Simulation summary

At the r2SCAN+D3(BJ) level, triclinic C10H34N4Na2O22P4 (P-1) shows a cell length b of 6.614 Å, a unit-cell parameter c of 15.40 Å, a ρ_calc of 1.849 g/cm3 and a mean NN distance of 1.150 Å. In experiments on C10H34N4Na2O22P4 (P-1), a = 6.666, b = 6.676, c = 15.571 Å (193 K, X-ray diffraction, on the paper's own axes). According to DFT (PBEsol), monoclinic AgHgSbSe2 (P2_1/m) has a cell length b of 5.547 Å, a ρ_calc of 7.143 g/cm3, a mean NN distance of 2.665 Å and a conventional-cell β of 108.9 degrees. According to rVV10, triclinic C6F8O4 (P-1) (remark: doubtful) has a cell length b of 5.188 Å. At the r2SCAN meta-GGA level, triclinic NaC9H7O7 (P-1) (-1.5% uniaxial strain along [001]) (remark: doubtful: two programs disagree under PBEsol) shows a cell length b of 7.094 Å and a maximum first-shell bond length around oxygen of 1.476 Å. Measurements on NaC9H7O7 (P-1) find a = 7.053, b = 7.124, c = 10.566 Å (single crystal, 296 K, single-crystal X-ray diffraction, on the paper's own axes). At the HSE06+D3 level, CO2 (Pnma) shows a cell length b of 5.291 Å, a unit-cell parameter c of 3.781 Å, a ρ_calc of 1.591 g/cm3, a mean NN distance of 1.162 Å, a d_min(O–first shell) of 1.162 Å and a maximum first-shell bond length around oxygen of 1.163 Å. As measured, CO2 (solid, Pa-3) has a density of 1.6 g/cm³ (solid CO2, low temperature). According to r2SCAN+rVV10, monoclinic PbS2O8 (C2/m) (remark: doubtful: two programs disagree under rev-vdW-DF2) has a cell length b of 6.087 Å. According to r2SCAN+D3(BJ), C6H6N2OS2 (P21) (remark: doubtful: two programs disagree under rVV10) has a cell length b of 4.693 Å. At the r2SCAN meta-GGA level, orthorhombic Al4N2AsSb (Pmm2) (+2% biaxial strain in the (100) plane) shows a cell length b of 7.462 Å and a unit-cell parameter c of 5.501 Å.